Computed values

[r²SCAN] rhombohedral tetraaluminium tricarbide (R3̄m): average volume per atom = 11.4 Å3/atom; vs expt.: volume = 11.42 Å³/atom (diffraction)
[GGA-PBEsol] Y₃Si₂C₂ (I4/mmm): average volume per atom = 17.4 Å3/atom
[GGA-PBEsol] lanthanum pyrosilicate (C2/m): average volume per atom = 14.5 Å3/atom; vs expt.: La2Si2O7 (P-1): volume = 13.17 Å³/atom (diffraction)
[r2SCAN+rVV10] SnS2 (R-3m): average volume per atom = 23.1 Å3/atom
[r²SCAN] AlWTiHf₂N₅ (Imm2), under uniaxial strain of +2% in the [010] direction: average volume per atom = 10.4 Å3/atom
[r2SCAN+D4] GaAl2Sb3 (P3m1), P3m1 order with 17% unlike pairs: average volume per atom = 29.0 Å3/atom
[rVV10] carbon dioxide phase III, at p = 6 GPa: average volume per atom = 10.9 Å3/atom; vs expt.: CO2 (Pa-3) at ambient pressure: volume = 14.82 Å³/atom (150 K, diffraction)
[PET-OMat-S (machine-learned potential)] Na₂LiCa₆N₃Se₃ (C2/m): average volume per atom = 20.2 Å3/atom
[GGA-PBEsol] NaClF₆ (R3̄m): average volume per atom = 14.2 Å3/atom
[MACE-MPA-0 (machine-learned potential)] Hf₆CN₅ (C2/m): average volume per atom = 11.7 Å3/atom
[r2SCAN+D4] arsenious sulfide (P2₁/m): average volume per atom = 22.2 Å3/atom; vs expt.: As2S3 (P21/c): volume = 23.38 Å³/atom (diffraction)
[MACE-MPA-0 (machine-learned potential)] BaZnGa₂ (Cmcm): average volume per atom = 24.0 Å3/atom
[SevenNet-l3i5 (machine-learned potential)] PbRhF₆ (R3̄): average volume per atom = 16.6 Å3/atom
[r²SCAN] BaAl₂NbO₆ (I4̄2m), at p = 4 GPa: average volume per atom = 10.4 Å3/atom
[HSE] cesium sodium scandium chloride double perovskite (Fm3̄m), +2% biaxial strain parallel to (001): average volume per atom = 30.6 Å3/atom
[rev-vdW-DF2] Ni2SiGe (Fm-3m), at 12 GPa: average volume per atom = 11.6 Å3/atom